First-principles data

WC predicts that NbRu2Al [Fm-3m] has a mean density of states in a window of roughly ±0.2 eV centred on E_F of 0.079 states/eV per atom. rev-vdW-DF2 gives As2SSe2 [R-3m] a lowest zone-centre optic mode frequency (negative when imaginary) of 60.27 cm-1. LDA predicts that TiWCu [P4/nmm] (+3.6% (110) biaxial strain, out-of-plane dimension fixed) has a mean density of states in a window of roughly ±0.2 eV centred on E_F of 0.577 states/eV per atom. GGA-PBEsol gives HfPb2GeO8 [Pmmm] an enthalpy of formation of -1.67 eV per atom. PBE0-1/3 gives Fr2K2OBr2 [I4/mmm] a calculated energy gap of 3.55 eV. GGA-PBEsol gives LiKSO4 [I-4] an average volume per atom of 15.8 Å3/atom. In the lab, LiKSO4 (P63) shows a volume of 14.12 Å³/atom (diffraction). r²SCAN gives Sc4GaPS2 [P2/m] an average volume per atom of 18.8 Å3/atom. OFR2 gives In2PAs [P3m1] (-2.4% biaxial strain in the (0001) plane) a strain energy of 13.66 meV per atom and a mean in-plane stress (negative in compression) of -3.447 GPa. PBEsol+D3(BJ) gives BeCuGaS3 [Cm] an enthalpy of formation of -0.82 eV per atom. HSE predicts that Heusler HfCo2Ga has a mean density of states in a window of roughly ±0.2 eV centred on E_F of 0.450 states/eV per atom, a spin polarization around the Fermi energy of -44.25 % and a max. atomic spin moment m_s of 1.753 Bohr magnetons. optB88-vdW gives ZnCd2C3N6 [C2/m] (+2% (010) biaxial strain, out-of-plane dimension fixed) a calculated energy gap of 2.05 eV. r²SCAN gives NiSn [P63/mmc] a cell parameter a of 3.946 angstrom, a cell parameter along the c axis of 5.043 angstrom, a density of 8.663 g/cm3 and an average nearest-neighbour interatomic distance of 2.563 angstrom. As measured, it has a = 4.05, c = 5.12 Å (NiAs type).